Calculated properties

Formula & Symmetry & Case & Theory & Remark & Result & measured \\
\hline
ordered Mg$_{0.25}$Zn$_{0.75}$O & Amm2, #38 & V$_{O}$[0] (next to 2 Mg and 2 Zn), 32-atom host supercell & LDA & - & calculated maximum bandgap in the neighbourhood of the Fermi energy 1.548 eV; calculated electronic gap between occupied and empty levels 1.548 eV & Mg0.25Zn0.75O (alloy, wurtzite, P63mc): band gap 3.8 eV (film, 300 K, optical absorption) \\
ordered Si$_{0.5}$Ge$_{0.5}$ & Cm, #8 & -1% biaxial strain in the (10$\bar{1}$0) plane ({211} of the parent cubic lattice) & LDA & doubtful & calculated maximum bandgap in the neighbourhood of the Fermi energy 0.434 eV; calculated electronic gap between occupied and empty levels 0.434 eV & Si0.5Ge0.5 (alloy, amorphous): optical gap 1.43 eV (film, hydrogenated a-Si,Ge:H, about 50 at.% Ge, magnetron sputtered, Tauc plot) \\
Al$_{2}$GaInO$_{6}$ & R3, #146 & - & HSE06@PBE & - & calculated maximum bandgap in the neighbourhood of the Fermi energy 4.970 eV; calculated electronic gap between occupied and empty levels 4.970 eV & - \\
ordered Ge$_{0.25}$Si$_{0.75}$ & P3m1, #156 & As$_{Si}$ (site 8 of 9), on 1 of 36 sublattice sites & HSEsol & - & calculated maximum bandgap in the neighbourhood of the Fermi energy 0.433 eV; calculated electronic gap between occupied and empty levels 0.000 eV & - \\
CsCl-type caesium iodide & - & V$_{I}$[0], 32-atom host supercell & HSEsol & - & calculated maximum bandgap in the neighbourhood of the Fermi energy 3.645 eV; calculated electronic gap between occupied and empty levels 0.351 eV; net spin magnetic moment per cell 1 μ_B; largest local spin magnetic moment μ$_{spin}$ 0.005 μ_B & undoped CsI (Pm-3m): band gap 6.2 eV \\
TaAu$_{3}$S$_{2}$Te$_{2}$ & Cmm2, #35 & biaxially strained by -0.8% in the ordered crystal's own (010) plane & PBEsol & - & calculated maximum bandgap in the neighbourhood of the Fermi energy 1.004 eV; calculated electronic gap between occupied and empty levels 1.004 eV & - \\
GaAlB$_{4}$N$_{6}$ & Pm, #6 & F$_{i}$[0], 24-atom host supercell & LDA & - & calculated maximum bandgap in the neighbourhood of the Fermi energy 2.654 eV; calculated electronic gap between occupied and empty levels 0.000 eV & - \\
AlB$_{7}$N$_{8}$ & Cm, #8 & Li$_{i}$[0], 48-atom host supercell & optB88-vdW & - & calculated maximum bandgap in the neighbourhood of the Fermi energy 3.611 eV; calculated electronic gap between occupied and empty levels 0.000 eV & - \\
ordered Ge$_{1.5}$Si$_{1.5}$N$_{4}$ & Pm, #6 & C$_{N}$ (site 6 of 8), on 1 of 16 sublattice sites & PBE0@PBE & doubtful & calculated maximum bandgap in the neighbourhood of the Fermi energy 2.659 eV & - \\
Ta$_{2}$YLuO$_{8}$ & C2, #5 & - & PBE0 & - & calculated maximum bandgap in the neighbourhood of the Fermi energy 6.526 eV; calculated electronic gap between occupied and empty levels 6.526 eV & - \\
ordered Mg$_{0.5}$Cd$_{0.5}$Te & P3m1, #156 & As$_{Te}$ (site 4 of 6), on 1 of 18 sublattice sites & LDA & doubtful: the cells may be in different spin or electronic states, so their differences needn't come from the stated change & calculated maximum bandgap in the neighbourhood of the Fermi energy 0.879 eV & - \\
tungstia & Cmcm, #63 & Mo$_{W}$, on 1 of 8 sublattice sites & HSE06@PBE & - & calculated maximum bandgap in the neighbourhood of the Fermi energy 2.964 eV; calculated electronic gap between occupied and empty levels 2.964 eV & undoped WO3 (phase not stated): band gap 2.7 eV (indirect, approximate) \\